First-principles data

Cd$_{2}$In$_{2}$O$_{5}$ [R3m, #160] by MACE-MPA-0 (machine-learned potential) -> Hill-averaged shear modulus G$_{H}$ 26.11 GPa, modulus of elasticity (Hill average) 72.90 GPa, second-order elastic constant C$_{11}$ 157.9 GPa, second-order elastic constant C$_{12}$ 118.4 GPa, second-order elastic constant C$_{13}$ 79.60 GPa, second-order elastic constant C$_{33}$ 179.4 GPa
CuNi$_{2}$Co$_{3}$ [P4/mmm, #123], at the lattice parameters of PtNi$_{2}$Co$_{3}$ by MACE-MPA-0 (machine-learned potential) -> lowest optical phonon frequency at Γ (imaginary shown as negative) 99.26 cm-1
Sc2AlHg [Fm-3m] by PET-OMat-S (machine-learned potential) -> formation energy -0.40 eV atom⁻¹
Li5NBr2 [Immm], at 12 GPa by HISS -> calculated E$_{g}$ (direct) 4.005 eV
MgZnSe2 [P-4m2], +2.25% biaxial strain in the (001) plane, other dimensions held by WC -> energy relative to the unstrained structure 8.735 meV per atom, mean biaxial stress (tension positive) 2.391 GPa
CaYCo$_{2}$Ge$_{2}$ [P$\bar{3}$m1, #164] by HSE06 -> DOS within ~0.2 eV of E$_{F}$ 0.665 states/eV per atom, Hill-averaged shear modulus G$_{H}$ 39.55 GPa, modulus of elasticity (Hill average) 102.9 GPa, second-order elastic constant C$_{11}$ 166.3 GPa, second-order elastic constant C$_{12}$ 74.72 GPa, second-order elastic constant C$_{13}$ 64.70 GPa
Ti$_{2}$Sn [I4/mmm, #139] by PET-OMat-S (machine-learned potential) -> lowest optical phonon frequency at Γ (imaginary shown as negative) 180.9 cm-1
cubic gallium(III) nitride by rMS-RPBEl -> volume 11.5 Å³/atom [measured: GaN (P63mc): volume 11.52 Å³/atom (diffraction)]